According to r²SCAN, a free-standing 2D crystal of 3R-moly disulfide (1 layer) has a valence band maximum below the vacuum level of 6.14 eV. When MoS2 (2H monolayer, P63/mmc) is measured, the ionisation energy is 6.02 eV (monolayer, UPS).
At the GGA-PBEsol level, the (1 0 1) surface plane of tetragonal indium(II) telluride (InTe) (space group I4/mcm, no. 140) (8.1 Å film) shows a valence band maximum below the vacuum level of 4.25 eV.